Calculated properties

GaZn2AgSe4 [I-42m], uniaxial strain ∥ [110]: -1.2%; r2SCAN; total energy per atom referenced to zero strain: 0.718 meV per atom; uniaxial tensile stress (negative in compression): -0.813 GPa
moganite (silica), (100) biaxial strain, ε = +3%; r2SCAN; lowest zone-center optical phonon frequency (negative if imaginary): 49.71 1/cm; ε_∞ (isotropic average): 2.299; direction-averaged n(0): 1.516; vs experimental value: unstrained SiO2 (α-quartz, P3121): electronic permittivity 2.4, refractive index 1.5442 (at 589.2 nm)
In3Zr5 [Cmmm]; PBEsol; volume per atom: 21.5 Å³/atom
NbCrSr2O6 [C2/m], at a pressure of 4 GPa; HSE06 (remark: not the ground state); volume per atom: 11.9 Å³/atom
Zn2Be3SeTe4 [R3m], -2.25% [11-20] uniaxial strain, lateral dimensions fixed; SG4; total energy per atom referenced to zero strain: 4.215 meV per atom; uniaxial tensile stress (negative in compression): -2.564 GPa
AlIn3NSb3 [Amm2]; r2SCAN; formation energy per atom: -0.01 eV/atom
SrAgCO3F [P-6m2]; SevenNet-l3i5 (machine-learned potential) (remark: without LO-TO splitting); highest optical phonon frequency at Γ: 1350 1/cm
CuNbO3 [C2/m], -3% biaxial strain in the (100) plane; r2SCAN (remark: without LO-TO splitting); highest optical phonon frequency at Γ: 881 1/cm
CdSn2O2Br2 [C2/m]; rVV10; harmonic average of the effective mass of holes over crystal directions: 1.115 mₑ; G_Hill: 13.43 GPa; isotropic Young's modulus in the Voigt–Reuss–Hill (VRH) scheme: 35.12 GPa; ν_VRH: 0.307
MoTi2B2 [P4/mbm]; r2SCAN; theoretical bandgap: 0.00 eV
SnZrS2Se2 [Pm], at a pressure of 6 GPa; r2SCAN+D3(BJ) (remark: without LO-TO splitting); highest optical phonon frequency at Γ: 343 1/cm
ZrPd2Au [I4/mmm], at 5 GPa; r2SCAN+SOC; volume per atom: 16.2 Å³/atom
SrN2 [C2/c]; PBEsol; electronic density of states near the Fermi level (within about 0.2 eV): 0.444 states/eV per atom
SnPb2MgS4 [P2/m]; MACE-MPA-0 (machine-learned potential); volume per atom: 24.3 Å³/atom
Ba2Cu3Ga [Pmm2]; LDA (remark: doubtful: it includes the strain energy of another functional's geometry); formation energy per atom: -0.05 eV/atom
trigonal barium disilicide, (0001) biaxial strain, ε = +0.75%; PBEsol; volume per atom: 24.6 Å³/atom; vs experimental value: unstrained BaSi2 (P-3m1): volume 25.20 Å³/atom (diffraction)